Q: What does HSE06 give for a two-dimensional crystal of GeSc$_2$Se$_4$ (-1.5% biaxial strain in its plane)?
A: The theoretical bandgap energy is 0.65 eV.

Q: What does GW (G0W0 from PBE) give for B1 CsCl?
A: The theoretical bandgap energy is 7.67 eV.
Experimentally, CsCl (Pm-3m) has a band gap of 8.3 eV.

Task: estimate the HSE06 result for ordered AlP$_{0.4}$As$_{0.6}$ (#119).
Answer: theoretical bandgap energy 2.10 eV

Q: What does GW (G0W0 from PBE) give for tetragonal HfO$_2$?
A: The theoretical bandgap energy is 6.35 eV.
Experimentally, HfO2 (phase not stated) has a band gap of 5.6 eV (approximate, gate dielectric).

Q: What does GGA-PBE give for CdZn$_5$O$_6$ (#25) (+0.8% biaxial strain in the (001) plane)?
A: The theoretical bandgap energy is 0.34 eV.

Q: What does r²SCAN give for Cd2SeSO8 (Pm)?
A: The theoretical bandgap energy is 2.84 eV.

Q: What does HSE06@PBE give for rutile-type ZrO$_2$ (#136) (-2.4% biaxial strain in the (100) plane)?
A: The theoretical bandgap energy is 5.47 eV.
Experimentally, ZrO2 (phase not stated) has a band gap of 5.8 eV (gate oxide).

Task: estimate the HSE06@PBE result for Hf2S3O (P21) (-2.4% biaxial strain in the (100) plane).
Answer: theoretical bandgap energy 2.20 eV

Q: What does optB88-vdW give for AlBN$_2$ (#38) (at 3 GPa)?
A: The theoretical bandgap energy is 3.22 eV.

Task: estimate the HSE06@PBE result for ordered WS$_{1.5}$Se$_{0.5}$ (#156) (+1% biaxial strain in the (0001) plane, other dimensions held).
Answer: theoretical bandgap energy 1.28 eV

Q: What does TPSS give for Cs2ZrBr3I3 (R3m)?
A: The theoretical bandgap energy is 2.21 eV.

Task: estimate the GGA-PBEsol result for ordered W$_{0.5}$Mo$_{0.5}$N (#44) (-1.6% biaxial strain in the (010) plane).
Answer: theoretical bandgap energy 0.00 eV

Q: What does HSE06@PBE give for Na2Zn2O3 (P21/c) (-3.6% biaxial strain in the (100) plane)?
A: The theoretical bandgap energy is 2.92 eV.

Task: estimate the B3LYP result for Al$_3$As$_2$Sb (#44) (+3.38% shear strain between [100] and [001]).
Answer: theoretical bandgap energy 2.46 eV

Task: estimate the BLYP result for W$_2$MoSi$_6$ (#12) (-1.2% uniaxial strain along [001]).
Answer: theoretical bandgap energy 0.00 eV

Q: What does vdW-DF-cx give for Pt3TeSSe4 (Cm)?
A: The theoretical bandgap energy is 0.00 eV.

Q: What does HSE06 give for MgGeN$_2$ (#156)?
A: The theoretical bandgap energy is 1.28 eV.
In experiments on MgGeN2 (Pna21), the band gap is 4.28 eV (film, optical transmittance).

Task: estimate the GGA-PBE result for Li2NiIn (F-43m) (+1.2% biaxial strain in the (111) plane).
Answer: theoretical bandgap energy 0.00 eV

Q: What does PBEsol+D3 give for a two-dimensional crystal of Sb$_2$Se$_3$ (+2% biaxial strain in its plane)?
A: The theoretical bandgap energy is 0.65 eV.

Task: estimate the r²SCAN result for Au$_3$In$_4$Sn$_2$ (#164) (+0.75% uniaxial strain along [0001]).
Answer: theoretical bandgap energy 0.00 eV

Task: estimate the GGA-PBE result for RuWN$_2$ (#166).
Answer: theoretical bandgap energy 0.00 eV

Q: What does HSE06@PBE give for a two-dimensional crystal of HfSSe (-1% biaxial strain in its plane)?
A: The theoretical bandgap energy is 1.37 eV.

Q: What does GGA-PBE give for Sc$_4$N$_3$F$_3$ (#5)?
A: The theoretical bandgap energy is 1.91 eV.

Task: estimate the r²SCAN result for tetragonal Hf₂SrBaO₆ (P4/mmm).
Answer: theoretical bandgap energy 4.24 eV